{"compound": "YNi2Si2", "space_group": "I4/mmm", "experiment": "volume 14.97 Å³/atom (diffraction)", "method": "HSE06", "mean atomic volume [Å^3/atom]": 15}
{"compound": "Sc2CuIn", "space_group": "P4/mmm", "system": "at 1 GPa", "method": "HSE06", "mean atomic volume [Å^3/atom]": 20}
{"compound": "MgZr3N", "space_group": "Pmmm", "method": "PET-OMAD-S (machine-learned potential)", "mean atomic volume [Å^3/atom]": 18}
{"compound": "Sn2Pb3Se2Te3", "space_group": "R3m", "system": "-1.6% uniaxial deformation along [1-100]", "method": "MACE-MPA-0 (machine-learned potential)", "mean atomic volume [Å^3/atom]": 32}
{"compound": "Ga3AlAs4", "space_group": "Pmm2", "method": "r2SCAN", "mean atomic volume [Å^3/atom]": 23}
{"compound": "MgHgZnTe3", "space_group": "P2", "method": "HSE06", "mean atomic volume [Å^3/atom]": 29}
{"compound": "Mg3ZnTe4", "space_group": "Cm", "method": "r2SCAN", "mean atomic volume [Å^3/atom]": 32}
{"compound": "chlorine monofluoride", "space_group": "P2_1/c", "system": "pressurized to 1.5 GPa", "method": "LDA", "mean atomic volume [Å^3/atom]": 15}
{"compound": "Ag5BrI4", "space_group": "I4/mmm", "system": "(110) plane strained biaxially by +2%", "method": "PBEsol", "mean atomic volume [Å^3/atom]": 27}
{"compound": "aluminum arsenide", "system": "(111) plane strained biaxially by +1%", "experiment": "unstrained AlAs (F-43m): volume 22.67 Å³/atom (diffraction)", "method": "GFN1-xTB (tight binding)", "mean atomic volume [Å^3/atom]": 22}
{"compound": "In3GaTe2Se2", "space_group": "Cm", "method": "HSE06+D3(BJ)", "mean atomic volume [Å^3/atom]": 30}
{"compound": "L12 Fe3Pt", "space_group": "Pm-3m", "experiment": "volume 12.97 Å³/atom (diffraction)", "method": "MACE-MPA-0 (machine-learned potential)", "mean atomic volume [Å^3/atom]": 13}
{"compound": "LaNi2Ag3", "space_group": "P6/mmm", "method": "r2SCAN+rVV10", "mean atomic volume [Å^3/atom]": 18}
{"compound": "Cd7S5SeTe", "space_group": "R3m", "method": "PBEsol", "mean atomic volume [Å^3/atom]": 21}
{"compound": "Mn3FeNi2", "space_group": "P4/mmm", "method": "PET-OMat-S (machine-learned potential)", "mean atomic volume [Å^3/atom]": 12}
{"compound": "Ti4Co7Ni", "space_group": "P2/m", "method": "r2SCAN", "mean atomic volume [Å^3/atom]": 12}
{"compound": "Hf2IClBr4", "space_group": "Pm", "method": "r2SCAN+D3(BJ)", "mean atomic volume [Å^3/atom]": 32}
{"compound": "Ti2ZnIn", "space_group": "P4/mmm", "method": "PET-MAD-S 1.6 (machine-learned potential)", "mean atomic volume [Å^3/atom]": 17}
{"compound": "FrRuF6", "space_group": "R-3m", "method": "HSE03", "mean atomic volume [Å^3/atom]": 20}
{"compound": "Ru3Ir", "space_group": "P6_3/mmc", "method": "r2SCAN", "mean atomic volume [Å^3/atom]": 14}
{"compound": "Zr2CSi", "space_group": "Pmc2_1", "method": "HSE06", "mean atomic volume [Å^3/atom]": 14}
{"compound": "CdPb2S3", "space_group": "Immm", "system": "(001) plane strained biaxially by +1.6%", "method": "PBEsol", "mean atomic volume [Å^3/atom]": 24}
{"compound": "Ge3Si", "space_group": "Pmma", "system": "(010) plane strained biaxially by -3%", "method": "GFN1-xTB (tight binding)", "mean atomic volume [Å^3/atom]": 23}
{"compound": "HfPd", "space_group": "Cmcm", "method": "HSE06", "mean atomic volume [Å^3/atom]": 19}
{"compound": "Rb4H4TeSSe2", "space_group": "Cm", "method": "PBEsol", "mean atomic volume [Å^3/atom]": 29}
{"compound": "Ti2Au2C", "space_group": "R-3m", "method": "PBEsol", "mean atomic volume [Å^3/atom]": 14}
{"compound": "Zr2ZnAl", "space_group": "Cmmm", "method": "r2SCAN", "mean atomic volume [Å^3/atom]": 19}
{"compound": "gray arsenic", "space_group": "R-3m", "system": "-3% uniaxial deformation along [11-20]", "experiment": "unstrained As (R-3m): volume 21.52 Å³/atom (299 K, diffraction)", "method": "rVV10", "mean atomic volume [Å^3/atom]": 24}
{"compound": "Nb2Pd", "space_group": "I4/mcm", "method": "PET-OMat-S (machine-learned potential)", "mean atomic volume [Å^3/atom]": 18}
{"compound": "Ga7NP6", "space_group": "I-4m2", "method": "r2SCAN", "mean atomic volume [Å^3/atom]": 19}
{"compound": "H2AlCoO4", "space_group": "Cm", "method": "rVV10", "mean atomic volume [Å^3/atom]": 8}
{"compound": "HfIrPtAu", "space_group": "Pmmm", "method": "optB88-vdW", "mean atomic volume [Å^3/atom]": 17}